Computed values

K9Te3H2F (P-3m1) by PET-MAD-S 1.6 (machine-learned potential) → mean atomic volume 30 Å³/atom
CoNiSi4 (P4/mmm, tetragonal), neutral silicon vacancy (VSi), 24-atom cell, from the pure elements by r2SCAN → energy of formation 2.3 eV
Al5GaN6 (P31m, trigonal), (10-10) slab, 9.4 Å film by PBEsol → conduction band minimum below the vacuum level 3.1 eV
cubic rhenium(VI) oxide (Pm-3m, cubic) by PBE (remark: doubtful) → density of states within about 0.4 eV of the Fermi energy 0.250 states/eV per atom
V2Al5 (P4/mbm), (100) surface, 9.0 Å film by PBEsol → E_surf 2.1 J/m2
PtZnO2 (P4/nmm, tetragonal) by LAK (remark: doubtful) → electron effective mass 0.26 m0
Mn2STe (R3m, rhombohedral), (11-20) slab, 4.2 Å film by PBE → total magnetic moment per atom 2.5 μB/atom
Pb4SnS5 (I4/mmm) by LDA (remark: doubtful: the gap is so narrow that the bands may be crossed or inverted) → calculated VBM–CBM gap 0.0 eV [measured: Pb0.8Sn0.2S (alloy, Pnma): band gap 1.22 eV (295 K, diffuse reflectance)]